Cu₅Pb₂O₆ [P3̄1m, No. 162], in the unit cell of Ag₅Pb₂O₆ / DFT (LDA) (remark: doubtful) / electronic density of states near the Fermi level (within about 0.4 eV) 0.692 states/eV per atom
Sr₂HfTiO₆ [Amm2, No. 38] / DFT-PBEsol / average electron effective mass 1.75 m_e
Ba₂AuInCl₈ [P4mm, No. 99] / DFT-PBE / calculated band gap 0.00 eV
PbTi₂SnO₆ [Fm3̄m, No. 225] / DFT-PBE / calculated E_g^dir 1.277 eV
SrCaVO₄ [I4mm, No. 107], [001]–[110] shear strain: +2.25% / DFT-PBE / net magnetic moment μ 0.12 μB/atom
CuNbO₃ [Cmcm, No. 63] / DFT-PBEsol / atomic volume 10.8 Å^3/atom; vs experimental value: CuNbO3 (C2/m): volume = 13.54 Å³/atom (diffraction)
C15 Laves phase BaPd₂, (001) biaxial strain, ε_∥ = +2.4%, ε_⊥ = 0 / RPBE / calculated band gap 0.00 eV
AgCuAl₂Se₄ [I4̄, No. 82] / MACE-MPA-0+D3(BJ) (machine-learned potential) / Voigt–Reuss–Hill shear modulus 18.34 GPa / isotropic Young's modulus in the Voigt–Reuss–Hill (VRH) scheme 50.27 GPa / C11 80.99 GPa / C12 57.02 GPa / C13 57.27 GPa / C33 76.82 GPa
Y₂TaNbO₈ [C2, No. 5], (001) biaxial strain, ε_∥ = +2%, ε_⊥ = 0 / DFT-PBEsol / hole eff. mass (directional harmonic avg.) 1.786 m_e / strain energy 9.080 meV per atom / mean biaxial stress (tension positive) 6.069 GPa
AgCu₂Sn [F4̄3m, No. 216] / SevenNet-0 (machine-learned potential) / formation energy per atom 0.11 eV/atom
Ta₂In₃ [P4/m, No. 83] / PET-OMat-S (machine-learned potential) / atomic volume 20.4 Å^3/atom
Al₃SbAs₂ [P3m1, No. 156], [112̄0]–[11̄00] shear strain: +6.75% / DFT (LDA) (remark: without LO-TO splitting) / highest-frequency Γ mode without LO–TO splitting 375 cm^-1
Co₂Pt₃Al₅ [Cmmm, No. 65] / DFT-PBEsol / formation energy per atom -0.78 eV/atom
HgZn₅S₆ [P3m1, No. 156] / PET-OMat-S (machine-learned potential) (remark: without LO-TO splitting) / highest-frequency Γ mode without LO–TO splitting 327 cm^-1
TiNiAl₂ [Pmc2₁, No. 26] / EAM (force field) / bulk modulus B 74 GPa
Hg₂Zn₂SeSTe₂ [P3m1, No. 156], +1.5% [0001] uniaxial strain / DFT-PBEsol / strain energy 1.460 meV per atom / uniaxial stress (tension positive) 1.195 GPa